Simulation summary

Q: What does r2SCAN+rVV10 give for rhombohedral magnesium hafnium oxide MgHfO3 in R-3, #148?
A: The calculated band gap is 5.59 eV.

Q: What does HSE06 hybrid DFT give for monoclinic scandium titanium oxide Sc2Ti2O7 in C2/m, #12?
A: The calculated band gap is 5.44 eV.

Task: estimate the HSE06 hybrid DFT result for In31TaS32 in Cm.
Answer: calculated band gap 0.88 eV

Task: estimate the HSE06 hybrid DFT result for monoclinic calcium zinc arsenide Ca2Zn2As3 in C2/m, #12.
Answer: calculated band gap 0.81 eV

Task: estimate the HSE06 hybrid DFT result for sulvanite-type Cu3VTe4.
Answer: calculated band gap 1.15 eV

Q: What does HSE06 hybrid DFT give for Ga8Te12S3 in C2/c?
A: The calculated band gap is 1.21 eV.

Task: estimate the r2SCAN0 result for gahnite (ZnAl2O4).
Answer: calculated band gap 7.33 eV

Task: estimate the DD-RSH-CAM result for orthorhombic Sc3BO6 in Pnma, #62.
Answer: calculated band gap 7.73 eV

Task: estimate the HSE06 hybrid DFT result for triclinic Zr3V(P2O7)4 in P1, #1.
Answer: calculated band gap 2.86 eV

Q: What does HSE06 hybrid DFT give for Ca4ZnSe5 in R3m?
A: The calculated band gap is 2.51 eV.

Task: estimate the r2SCANh result for orthorhombic barium calcium zinc oxide Ba7CaZn16O24 in Fmmm, #69.
Answer: calculated band gap 2.90 eV

Task: estimate the HSE06 hybrid DFT result for triclinic lanthanum copper gallium oxide La8CuGa7O24 in P-1, #2.
Answer: calculated band gap 2.75 eV

Task: estimate the HSE06 hybrid DFT result for Gd2(CN2)NI in Cmmm.
Answer: calculated band gap 2.63 eV

Q: What does DD-RSH-CAM give for trigonal K2SO3 in P-3m1, #164?
A: The calculated band gap is 8.97 eV.

Task: estimate the HSE06 hybrid DFT result for rhombohedral lithium calcium manganese nitride Li3CaMnN3 in R-3, #148.
Answer: calculated band gap 2.75 eV
As measured, it has a band gap of 1.19 eV (powder, diffuse reflectance).

Q: What does DD-RSH-CAM with spin-orbit coupling give for zinc-blende GaSb in F-43m?
A: The calculated band gap is 0.75 eV.
As measured, it has a band gap of 0.73 eV (298 K).

Task: estimate the G0W0 with spin-orbit coupling result for Ag8Al8OS15 in C2.
Answer: calculated band gap 3.07 eV

Task: estimate the HSE06 hybrid DFT result for tetragonal AlPO4 in I-4, #82.
Answer: calculated band gap 7.79 eV
As measured, AlPO4 (phase not stated) has an optical gap of 8.1 eV.

Q: What does DD-RSH-CAM with spin-orbit coupling give for CuPt-ordered Ga2AsP in R3m?
A: The calculated band gap is 1.82 eV.
In experiments on Ga2AsP (alloy, F-43m), the band gap is 2.0 eV (300 K).

Q: What does DD-r2SCANH with spin-orbit coupling give for Ba2Sb3 in P21/c?
A: The calculated band gap is 0.69 eV.

Q: What does r2SCAN+rVV10 give for monoclinic Mg2TeO5 in C2/c, #15?
A: The calculated band gap is 3.29 eV.

Task: estimate the r2SCAN+rVV10 result for Li4Ba3As4 in Immm.
Answer: calculated band gap 0.20 eV

Q: What does r2SCANh give for KAg7B24O40 in P1?
A: The calculated band gap is 3.80 eV.

Q: What does HSE06 hybrid DFT give for triclinic hafnium zirconium oxide Hf7ZrO16 in P1, #1?
A: The calculated band gap is 5.93 eV.